r2SCAN gives scheelite-type WBaO₄ (remark: without LO-TO splitting) a top optical phonon of 938 cm-1. When it is measured, the highest zone-centre phonon is 925 cm⁻¹ (spontaneous Raman).
vdW-DF2 gives 3R-InCuO₂ (remark: without LO-TO splitting) a top optical phonon of 592 cm-1. As measured, it has a highest zone-centre phonon of 678 cm⁻¹ (3-layer polytype, powder, Raman).